BiSbSeTe2 (No. 12) by HSE (remark: doubtful: the step to a band edge, which was taken from another method's bands, may not hold here) → calculated smallest valence-to-conduction band gap at the same k-point 0.147 eV
BaSrTi2O6 (I4mm) by r²SCANh → calculated smallest valence-to-conduction band gap at the same k-point 3.077 eV; vs measured: BaSrTi2O6 (alloy, Pm-3m): smallest direct gap = 3.96 eV (film, optical transmittance)
Mo2ZnCdO8 (No. 3), -0.8% (100) biaxial strain by PBE0@PBE → calculated smallest valence-to-conduction band gap at the same k-point 4.786 eV
Sb2S3, two-dimensional (2D) nanosheet, uniaxial ε = +0.8% along the shortest lattice translation by GGA-PBEsol → calculated smallest valence-to-conduction band gap at the same k-point 0.992 eV
HfNiSi (F-43m), +1.5% biaxial strain in the (001) plane by GW (G0W0@PBE) → calculated smallest valence-to-conduction band gap at the same k-point 1.797 eV
xenotime-type LuPO4 by mBJ → calculated smallest valence-to-conduction band gap at the same k-point 8.426 eV; vs measured: band gap = 8.27 eV (approximate)
PbCsCl2Br perovskite (No. 123), -1.2% (100) biaxial strain by GGA-PBE → calculated smallest valence-to-conduction band gap at the same k-point 1.845 eV; vs measured: unstrained PbCsCl2Br (alloy, Pnma): band gap = 2.88 eV
Ta2O5 (No. 59), +1% (100) biaxial strain by GGA-PBE → calculated smallest valence-to-conduction band gap at the same k-point 3.107 eV; vs measured: unstrained Ta2O5 (Amm2): band gap = 4.0 eV (powder, diffuse reflectance)
MgPb2TeO6 (Fm-3m) by HSE06@PBE → calculated smallest valence-to-conduction band gap at the same k-point 3.940 eV
GeSi7C8 (No. 160) by revPBE → calculated smallest valence-to-conduction band gap at the same k-point 3.049 eV
Mg4GeSiO8 (P3m1) by r²SCAN+rVV10 → calculated smallest valence-to-conduction band gap at the same k-point 4.649 eV
MoWS4 (No. 187), -1% (0001) biaxial strain by PBE+D3(BJ) → calculated smallest valence-to-conduction band gap at the same k-point 1.647 eV; vs measured: unstrained MoWS4 (alloy, P63/mmc): smallest direct gap = 1.92 eV (80 K, reflectance)
SnSiC2 (No. 115), +3% (110) biaxial strain by rSCAN → calculated smallest valence-to-conduction band gap at the same k-point 2.151 eV
Al2InSb3 (No. 156), +0.5% axial strain in the [0001] direction by HSE06@PBE → calculated smallest valence-to-conduction band gap at the same k-point 1.334 eV
Cd3Se2Te (Cmc21) by HSE06@PBE → calculated smallest valence-to-conduction band gap at the same k-point 1.029 eV
Al3P2As (No. 156), +2.4% (0001) biaxial strain by PBE0@PBE → calculated smallest valence-to-conduction band gap at the same k-point 3.451 eV
In5P4As (No. 82), 2 GPa by HSE06@PBE → calculated smallest valence-to-conduction band gap at the same k-point 1.076 eV
TiZrBa2O6 (No. 123), -1.2% (001) biaxial strain by GGA-PBEsol → calculated smallest valence-to-conduction band gap at the same k-point 2.311 eV
TaK2SbO6 (No. 123) by GGA-PBEsol → calculated smallest valence-to-conduction band gap at the same k-point 1.360 eV
BaSrTiZrO6 (F-43m) by HSE → calculated smallest valence-to-conduction band gap at the same k-point 3.888 eV
AlB4N3As2 (No. 8), 2 GPa by LDA → calculated smallest valence-to-conduction band gap at the same k-point 1.054 eV
ZnCs2S2 (No. 72), +1.5% (001) biaxial strain by HSE06@PBE → calculated smallest valence-to-conduction band gap at the same k-point 4.135 eV
AlScMgO4 (No. 160), +1.5% (0001) biaxial strain by PBE0 → calculated smallest valence-to-conduction band gap at the same k-point 6.489 eV
Mo2SeTe3 (No. 156) by HSE06@PBE → calculated smallest valence-to-conduction band gap at the same k-point 1.298 eV
GeSb2Te4, sheet, -2% biaxial strain in its plane by rSCAN → calculated smallest valence-to-conduction band gap at the same k-point 0.703 eV
SnTiBa2O6 (No. 123) by r²SCAN → calculated smallest valence-to-conduction band gap at the same k-point 3.309 eV
NbBiPb2O6 (No. 38), -1% (010) biaxial strain by RPBE (remark: doubtful: it relaxed to a cell whose proportions differ from the given one's by over 8%) → calculated smallest valence-to-conduction band gap at the same k-point 2.116 eV
orthorhombic FeS2 by GW (G0W0@PBE) (remark: doubtful: differences from other cells or methods may come from unequal k-meshes, smearings or other settings) → calculated smallest valence-to-conduction band gap at the same k-point 1.072 eV
rock-salt PbTe (Fm-3m), -0.5% biaxial strain in the (001) plane by GW (G0W0@PBEsol) → calculated smallest valence-to-conduction band gap at the same k-point 1.033 eV; vs measured: unstrained PbTe (rocksalt, Fm-3m): smallest direct gap = 0.32 eV (300 K, direct)
PbO, sheet, on the lattice of SnO by HSE → calculated smallest valence-to-conduction band gap at the same k-point 3.873 eV
rock-salt KCl (Fm-3m) by HSE06@PBE → calculated smallest valence-to-conduction band gap at the same k-point 6.476 eV; vs measured: band gap = 8.5 eV (NaCl structure, approximate value)
w-BAs by B3LYP → calculated smallest valence-to-conduction band gap at the same k-point 3.502 eV; vs measured: BAs (F-43m): smallest direct gap = 4.12 eV (298 K, ellipsometry)